Sn2Ag2La [No. 139] | PET-MAD-S 1.6 (machine-learned potential) (remark: without LO-TO splitting) | highest phonon wavenumber at q = 0 (without LO–TO splitting) 189 1/cm
Au3Mo [No. 59] | EAM (force field) (remark: without LO-TO splitting) | highest phonon wavenumber at q = 0 (without LO–TO splitting) 140 1/cm
ordered Sr0.75Ca0.25Se [No. 221] | DFT-PBEsol (remark: without LO-TO splitting) | highest phonon wavenumber at q = 0 (without LO–TO splitting) 161 1/cm
USb2 [No. 205] | PET-OMat-S (machine-learned potential) (remark: without LO-TO splitting) | highest phonon wavenumber at q = 0 (without LO–TO splitting) 138 1/cm
CIN [No. 59], at 1.5 GPa | optB88-vdW (remark: without LO-TO splitting) | highest phonon wavenumber at q = 0 (without LO–TO splitting) 2185 1/cm; vs experimental value: CIN (R3m) at ambient pressure: highest zone-centre phonon 2172 cm⁻¹ (78 K, Raman)
AlNi12As3 [No. 123] | SevenNet-0 (machine-learned potential) (remark: without LO-TO splitting) | highest phonon wavenumber at q = 0 (without LO–TO splitting) 235 1/cm
Cd2SeTe [P-4m2], +3% uniaxial strain along [100], other dimensions held | CHGNet 0.3.0+D3(BJ) (machine-learned potential) (remark: without LO-TO splitting) | highest phonon wavenumber at q = 0 (without LO–TO splitting) 132 1/cm
C2H7ClN4O5 [P21/c], at 2 GPa | PET-OMat-S+D3(BJ) (machine-learned potential) (remark: without LO-TO splitting) | highest phonon wavenumber at q = 0 (without LO–TO splitting) 3560 1/cm
alpha-Sn4Ir | DFT-PBEsol (remark: without LO-TO splitting) | highest phonon wavenumber at q = 0 (without LO–TO splitting) 184 1/cm
GeBi2Se2Te2 [No. 166] | DFT (LDA) (remark: without LO-TO splitting) | highest phonon wavenumber at q = 0 (without LO–TO splitting) 167 1/cm
LaYSbBi [No. 160] | DFT-PBEsol (remark: without LO-TO splitting) | highest phonon wavenumber at q = 0 (without LO–TO splitting) 163 1/cm
C6H16Al2Cl4N2 [P-1], at 0.5 GPa | rVV10 (remark: without LO-TO splitting) | highest phonon wavenumber at q = 0 (without LO–TO splitting) 3051 1/cm
Cu2AgCl4 [No. 111] | GFN1-xTB (tight binding) (remark: without LO-TO splitting) | highest phonon wavenumber at q = 0 (without LO–TO splitting) 262 1/cm
perovskite GaYO3 [No. 62] | MACE-MPA-0+D3(BJ) (machine-learned potential) (remark: without LO-TO splitting) | highest phonon wavenumber at q = 0 (without LO–TO splitting) 657 1/cm
Cu7Fe [No. 139] | hybrid DFT (HSE06) (remark: without LO-TO splitting) | highest phonon wavenumber at q = 0 (without LO–TO splitting) 238 1/cm
AlGaS3 [No. 36] | PET-OMAD-S+D3(BJ) (machine-learned potential) (remark: without LO-TO splitting) | highest phonon wavenumber at q = 0 (without LO–TO splitting) 428 1/cm
ordered Ta0.5Nb0.5As [No. 44], (001) biaxial strain, ε = +2.4% | DFT (LDA) (remark: without LO-TO splitting) | highest phonon wavenumber at q = 0 (without LO–TO splitting) 263 1/cm
ordered InSnSb0.25P0.75 [No. 215] | PET-OMAD-S (machine-learned potential) (remark: without LO-TO splitting) | highest phonon wavenumber at q = 0 (without LO–TO splitting) 149 1/cm
Ni6MnMo [No. 187] | MACE-MPA-0 (machine-learned potential) (remark: without LO-TO splitting) | highest phonon wavenumber at q = 0 (without LO–TO splitting) 261 1/cm
ScVO3 [No. 194] | MACE-MPA-0 (machine-learned potential) (remark: without LO-TO splitting) | highest phonon wavenumber at q = 0 (without LO–TO splitting) 595 1/cm
CaK2H4 [No. 139] | DFT (LDA) (remark: without LO-TO splitting) | highest phonon wavenumber at q = 0 (without LO–TO splitting) 1353 1/cm
Ni9Pd2Co [No. 123] | MACE-MPA-0 (machine-learned potential) (remark: without LO-TO splitting) | highest phonon wavenumber at q = 0 (without LO–TO splitting) 255 1/cm
Ni4LaCaAs4 [No. 123] | DFT-PBEsol (remark: without LO-TO splitting) | highest phonon wavenumber at q = 0 (without LO–TO splitting) 251 1/cm
Cd2Mg2CsAs3 [No. 99] | DFT-PBEsol (remark: without LO-TO splitting) | highest phonon wavenumber at q = 0 (without LO–TO splitting) 294 1/cm